Calculations on Ta2PtTi3 (space group R-3m) with HSE06 yield a computed electronic band gap of 0.0 eV.
Calculations on Ca2CdZnTe4 (space group I-4) with PBEsol yield a harmonic mean of the directional hole effective masses of 0.737 m_e, a VRH shear modulus G of 4.94 GPa, a modulus of elasticity (Hill average) of 14.01 GPa, a second-order elastic constant C11 of 50.11 GPa and a second-order elastic constant C12 of 32.84 GPa.
Calculations on PbZn2CdSe2Te2 (space group Cm, monoclinic) with OFR2 (remark: doubtful: the cell and its end members may not have kept one structure) yield an energy of mixing ΔE_mix (reference states: PbCd3Se2Te2 and PbZn3Se2Te2, both in space group Cm) of -1.337 meV per atom.
With r2SCAN, we obtain for Ta2WMo (space group Fm-3m) a directionally averaged bare plasma frequency of 7.938 eV and an orientation-averaged ρλ product of 6.642 10⁻¹⁶ Ω m².
With r2SCAN+rVV10, we obtain for Ni3In2Sn (space group P6/mmm, hexagonal) a N(E) within ~0.2 eV of E_F of 0.515 states/eV per atom.
With vdW-DF3-opt2, we obtain for W2Nb (space group Cmmm, orthorhombic) an average volume per atom of 16 Å3/atom.
Calculations on C5Si3 (space group Pm, monoclinic) with HSE06 yield an average volume per atom of 9 Å3/atom.
Calculations on CaAuSb (space group Amm2, orthorhombic) with HSE06 yield an average volume per atom of 26 Å3/atom. Experimentally, CaAuSb (P63/mmc) has a volume of 23.85 Å³/atom (diffraction).